First-principles data

- triclinic ReTe₂Cl₁₂ (space group P1̄), -2.4% uniaxial strain along [001]: r2SCAN-L net magnetization 0.20 μB/atom
- monoclinic Zr₂SnSe₃Te₂S (space group Cm): SevenNet-0 (machine-learned potential) (remark: doubtful: it includes the strain energy of another functional's geometry) E_f -0.92 eV atom⁻¹
- tetragonal yttrium uranium oxide YUO₄ (space group I4₁/amd): PBEsol lowest zone-center optical phonon frequency (negative if imaginary) 130.0 cm-1
- δ-GaSe (space group P63mc): PBEsol+D3 calculated lowest direct bandgap 0.873 eV [measured: GaSe (P63mc): band gap 3.5 eV (film, 1 layer, 77 K, scanning tunnelling spectroscopy)]
- GdNiSi (space group I41md): r²SCAN near-Fermi-level density of states (DOS, window half-width ≈ 0.2 eV) 0.672 states/eV per atom, spin polarization around the Fermi energy 9.87 %, largest single-site spin moment (m_max) 6.843 μB
- cubic In₄Mn₄WCr₃Mo₄ (space group P4̄3m): TM (remark: doubtful) net magnetization 0.51 μB/atom
- C5H3Cl2HgI2P (space group C2/c): r2SCAN+D3(BJ)+SOC reciprocal of the direction-averaged inverse hole effective mass 0.960 m_0
- hexagonal intermetallic Y₃NiIn₅ (space group P6̄2m): PBEsol near-Fermi-level density of states (DOS, window half-width ≈ 0.2 eV) 0.355 states/eV per atom, Hill-averaged shear modulus GH 48.46 GPa, Hill Young's modulus EH 120.1 GPa, elastic constant C11 132.4 GPa, elastic constant C12 48.03 GPa, elastic constant C13 53.77 GPa
- tetragonal magnesium tin zinc oxide Mg₃Sn₂ZnO₆ (space group P4mm), at 6 GPa: HSE06+D3 calculated electronic band gap 2.38 eV
- rhombohedral silver bismuth telluride (space group R3̄m), started as P-3m1: LDA (remark: doubtful) E − E(R3̄m) -5.69 meV per atom
- V5AlC2 (space group P-6m2): PBEsol E_f -0.41 eV atom⁻¹
- monoclinic intermetallic Ta₂Mo₃ (space group C2/m): SCAN mean atomic volume 16.3 Å³ per atom